Compound	Space group	Case	experimental value	Method	Calculated band gap [eV]
Li4OPb2S5	#8	-	-	HSE06	1.3
Au2HfK2Te4	#21	-	-	LDA	0.5
BiIn3Pd2	#42	-	-	PBEsol	0.0
C6Si3Ta2Ti	#156	+1% biaxial strain parallel to (11-20)	-	r²SCAN	0.0
Sb2Te3	R-3c	-	Sb2Te3 (R-3m): band gap = 0.28 eV	PBEsol+D3(BJ)	0.0
Pt2Ni2AgRu3	P1	-	-	r²SCAN	0.0
HfS6TaZr	#156	at 1 GPa	-	r2SCAN+rVV10	0.0
Mg2Pt9Sc	#166	-	-	MS1	0.0
RhSSn	#14	-	-	HSE06	0.6
HfSe4V	#11	ferromagnetic	-	r2SCAN+D3(BJ)	0.0
urea (CH4N2O)	#113	at 6 GPa	CH4N2O (P-421m) at ambient pressure: optical gap = 6.18 eV (optical data)	GW (G0W0 from HSE06)	8.4
Br6Rb2W	#225	keeping the Rb2UBr6 lattice	-	rVV10+U	0.0